KNaMn4As4 (P4/mmm, no. 123) by r²SCAN => V/N 21.4 Å3/atom
YNpCN (P4/nmm) by r²SCAN => V/N 15.5 Å3/atom
Ni2Mn2O5(OH)3 (P1, no. 1) by r2SCAN+rVV10 => V/N 7.7 Å3/atom
indium arsenide (P63/mmc, no. 194) by GGA-PBE => V/N 24.1 Å3/atom [experiment: InAs (F-43m): volume = 27.79 Å³/atom (diffraction)]
Y4Os3Ga5 (Amm2, no. 38) by r²SCAN => V/N 18.5 Å3/atom
silver selenide (Pnma, no. 62) by r²SCAN => V/N 20.4 Å3/atom [experiment: Ag2Se (P212121): volume = 19.80 Å³/atom (diffraction)]
LaPd2In (P63/mmc) by r²SCAN => V/N 22.1 Å3/atom [experiment: volume = 21.84 Å³/atom (293 K, diffraction)]
Cm3BO6 (Cmc21, no. 36) by r2SCAN+rVV10 => V/N 13.2 Å3/atom
TiFe2BeP (P4/nmm, no. 129) by r2SCAN+rVV10 => V/N 11.6 Å3/atom
Ta3Mn3C (I41md) by r²SCAN => V/N 14.0 Å3/atom
CaCu2Sn (R-3m) by r²SCAN => V/N 20.7 Å3/atom
PaUTi (P63/mmc, no. 194) by r²SCAN => V/N 20.1 Å3/atom
KPtAs (P63/m, no. 176) by r²SCAN => V/N 25.4 Å3/atom
MgPtSn2 (Fm-3m, no. 225) by r²SCAN => V/N 20.6 Å3/atom
Sr2NiIrO6 (I4/m, no. 87) by r²SCAN => V/N 12.1 Å3/atom
gallium triiodide (P63/mmc, no. 194) by HSE06+D3 => V/N 54.1 Å3/atom [experiment: GaI3 (P21/c): volume = 41.08 Å³/atom (diffraction)]